Computed values

Calculations on a neutral vacant Ta site in VTaO4 (space group I-4m2, no. 119) (supercell of 30 atoms) with r2SCAN meta-GGA yield a density of states within about 0.4 eV of the Fermi level of 0.145 states/eV per atom, a spin polarisation near the Fermi level of 90.10 %, a net spin moment of the cell of 5 μB and a largest spin moment on one atom of 1.623 μB.

With PBEsol+SOC, we obtain for the (11-20) facet of CoNi3 (space group R-3m, no. 166) (3.7-Å-thick slab) a surface energy of 2.72 J/m2.

With r2SCAN meta-GGA, we obtain for Ti substituting for V in VRh3 (space group Pm-3m) (12.5% Ti) a lattice constant a of 3.780 Å, a mean distance from the doped site to its 12 nearest neighbours of 2.698 Å and a change in volume per atom of 0.455 %.

With HSE06 hybrid DFT, we obtain for a neutral vacant Si site (site 1 of 3) in TiRu6Si5 (space group C2/m, no. 12) (36-atom supercell, elemental reference states) (remark: doubtful: it includes the strain energy of another functional's geometry) a formation energy of 1.90 eV.

Calculations on the (100) facet of Rb2MgCl2I2 (space group I4/mmm, no. 139) (7.6-Å-thick slab) with HISS+SOC yield a calculated band gap of 4.19 eV.

Calculations on a neutral Ti-on-Sr antisite defect in SrCuTiH6 (space group F-43m, no. 216) (36-atom supercell, elemental reference states) with GGA-PBEsol yield a formation energy of 1.33 eV.

With r2SCAN meta-GGA, we obtain for an Au atom occupying an Ag lattice site in Co3Ag (space group P-6m2, no. 187) (on 1 of 9 sublattice sites) (remark: doubtful: the cells may differ in a second way, such as a distortion that only some of them made, so their differences needn't come from the stated change) a density of states within about 0.4 eV of the Fermi level of 0.747 states/eV per atom, a net spin moment of the cell of 50.3 μB and a largest spin moment on one atom of 2.029 μB.

With GGA-PBEsol, we obtain for Au8CuGe2 (space group C2/m, no. 12) (remark: without LO-TO splitting) a highest zone-center phonon of 184 cm-1.

Calculations on ordered WTe0.75S1.25 (space group Pm, no. 6) with r2SCAN+rVV10 yield a density of states within about 0.4 eV of the Fermi level of 0.222 states/eV per atom.

Calculations on a neutral P-on-Cu antisite defect in LaCu4AsP2 (space group P4/nmm, no. 129) (32-atom supercell, elemental reference states) with HSE06 hybrid DFT (remark: doubtful: it includes the strain energy of another functional's geometry) yield a formation energy of 2.54 eV.

With GGA-PBEsol, we obtain for the (100) facet of Fe2TlSe2 (space group I4/mmm, no. 139) (5.4-Å-thick slab) a magnetic moment of 1.16 μB/atom.

With HSE06 hybrid DFT, we obtain for the (10-10) facet of Ti4Ru (space group R-3m, no. 166) (7.7-Å-thick slab) a calculated band gap of 0.00 eV.

Calculations on the (11-20) facet of Cd3S2Te (space group P3m1, no. 156) (4.3-Å-thick slab) with PET-OMat-S (machine-learned potential) yield a surface energy of 0.18 J/m2.

With SOGGA, we obtain for the (11-20) facet of Ni2Sn (space group P63/mmc, no. 194) (8.5-Å-thick slab) a work function of 4.69 eV.

With vdW-DF3-opt1, we obtain for the (100) facet of Ba4AsBr5 (space group Immm, no. 71) (4.9-Å-thick slab) an electron affinity of 2.31 eV.

Calculations on a Sb atom occupying a Mo lattice site in BaMoO3 (space group P63/mmc, no. 194) (on 1 of 8 sublattice sites) with r2SCAN meta-GGA yield a lattice constant a of 5.856 Å, a lattice constant c of 9.454 Å, a mean distance from the doped site to its 6 nearest neighbours of 1.995 Å and a change in volume per atom of 1.749 %.

With DFT-LDA, we obtain for the (11-20) surface of Cd2HgZn2Se5 (space group R3m) (8.3 Å film) (remark: doubtful: it includes the strain energy of another functional's geometry) a surface energy of 0.37 J/m2.

Calculations on the (100) surface of HgS (space group Pmn21) (15.3 Å film) with HSE06 hybrid DFT yield an ionization potential of 6.03 eV. When HgS (phase not stated) is measured, the ionisation energy is 5.9 eV (photoelectric threshold).

Calculations on germanium dioxide (GeO2) (space group Pna21, no. 33) with SevenNet-l3i5+D3(BJ) (machine-learned potential) yield a formation energy of -1.63 eV/atom. In experiments on GeO2 (phase not stated), the formation enthalpy is -536.8 kJ/mol (298 K).

With TM, we obtain for a Hf atom occupying a Sc lattice site in Sc2NbPt9 (space group P4/mmm, no. 123) (on 1 of 4 sublattice sites) a density of states within about 0.4 eV of the Fermi level of 0.327 states/eV per atom.

Calculations on a S atom occupying a Br lattice site in hexagonal lanthanum bromide (space group P63/m, no. 176) (on 1 of 18 sublattice sites) with PBE0 (remark: doubtful) yield a calculated widest gap near the Fermi level of 2.590 eV. As measured, undoped LaBr3 (P63/m) has a band gap of 5.9 eV.

Calculations on the (110) facet of Na2LiCoH6 (space group Fm-3m, no. 225) (7.4-Å-thick slab) with HSE06 hybrid DFT yield a distance between the film's outermost nuclei of 7.143 Å and a shortest distance between two atoms of 1.506 Å.

Calculations on a neutral P-on-As antisite (site 4 of 4) in In3Al3P2As4 (space group P3m1) (48-atom cell, from the pure elements) with GGA-PBEsol yield a formation energy of -0.20 eV.

With GGA-PBEsol, we obtain for the (110) facet of Y2NiIn (space group P4/mmm, no. 123) (4.8-Å-thick slab) a surface energy of 0.98 J/m2.